PBEsol run on Nb3Al2 (P4/mbm), at 10 GPa finished: V/N = 15.9 Å3/atom
SevenNet-0 (machine-learned potential) run on FeAlGe (I4mm) finished: V/N = 13.0 Å3/atom
r2SCAN run on chalcopyrite MgGeAs₂, at 0.5 GPa finished: V/N = 24.4 Å3/atom
MACE-MPA-0+D3(BJ) (machine-learned potential) run on Ag₂CdGeSe₃Te (Cm), -0.5% uniaxial strain along [100] finished: V/N = 27.4 Å3/atom
PBEsol run on YZr₈ (P6/mmm) finished: V/N = 23.0 Å3/atom
PBEsol run on Sc3InS6 (Cmc21) finished: V/N = 19.9 Å3/atom
rev-vdW-DF2 run on Ge₂SSe (Pmn2₁), +1.6% biaxial strain in the (010) plane finished: V/N = 22.7 Å3/atom
PBEsol run on Mn₄Fe₃Pd (Fmmm) finished: V/N = 11.5 Å3/atom
PBEsol run on SrPd₂AsP₃ (Imm2) finished: V/N = 19.8 Å3/atom
PBEsol run on NaHS (Pmc2₁) finished: V/N = 21.6 Å3/atom
r2SCAN run on LiNa2F6 (P321) finished: V/N = 11.1 Å3/atom
PET-MAD-S 1.6 (machine-learned potential) run on ScZnBi (I4/mmm) finished: V/N = 23.1 Å3/atom
vdW-DF3-opt1 run on CdI2-type NiO₂ finished: V/N = 9.7 Å3/atom
HSE06 run on SiSn (F4̄3m), +0.75% biaxial strain in the (111) plane finished: V/N = 27.4 Å3/atom
rVV10 run on C16H2Br2F10N4 (P-1), at 6 GPa finished: V/N = 10.0 Å3/atom; vs measured: C16H2Br2F10N4 (P-1) at ambient pressure: volume = 12.45 Å³/atom (100 K, diffraction)
r2SCAN-L run on TaCo₂B₄ (Immm) finished: V/N = 8.4 Å3/atom
r2SCAN run on C11b Cr₂Al, at 2 GPa finished: V/N = 12.2 Å3/atom
SevenNet-l3i5 (machine-learned potential) run on Sc₃RuCoGa₄ (P6̄), -1.6% biaxial strain in the (0001) plane finished: V/N = 16.4 Å3/atom
PET-OMAD-S (machine-learned potential) run on BeZnSeTe (P222₁) finished: V/N = 22.2 Å3/atom
HSE06 run on KGaBiH (P3m1) finished: V/N = 26.4 Å3/atom
MACE-MPA-0 (machine-learned potential) run on Ta2WMo6 (C2/m), -1% uniaxial strain along [001] finished: V/N = 16.2 Å3/atom
PBEsol run on BaY₂Se₃ (P3̄m1), P3m1 order with 17% unlike pairs finished: V/N = 26.3 Å3/atom
PBEsol run on MnAl₂Ge (Cmcm), spins ferromagnetic finished: V/N = 14.3 Å3/atom
r2SCAN run on Li₂SiF₆ (P321) finished: V/N = 9.6 Å3/atom
SevenNet-l3i5+D3(BJ) (machine-learned potential) run on Cd₂HgZnS₄ (Pm), +3% biaxial strain in the (001) plane finished: V/N = 24.5 Å3/atom
PET-MAD-S 1.6 (machine-learned potential) run on Mg₂Pd₆B (Fm3̄m) finished: V/N = 14.6 Å3/atom
PET-OMAD-S (machine-learned potential) run on AuAlGeSe₄ (I4̄) finished: V/N = 24.0 Å3/atom
HSE06 run on Mg₃Nb₆O₁₁ (P3̄m1), -2.25% biaxial strain in the (0001) plane finished: V/N = 11.4 Å3/atom; vs measured: unstrained Mg3Nb6O11 (P-3m1): volume = 11.80 Å³/atom (diffraction)
PBEsol run on Y3FeMg5 (P-62m) (remark: not the ground state) finished: V/N = 24.1 Å3/atom
HSE06 run on ScPt₂Pb (Cmcm) finished: V/N = 19.5 Å3/atom
PET-OMat-S (machine-learned potential) run on SrMg₃PbN₄ (Cm), -3% uniaxial strain along [001] finished: V/N = 15.1 Å3/atom
LDA run on CSe₂ (Pnma) finished: V/N = 25.0 Å3/atom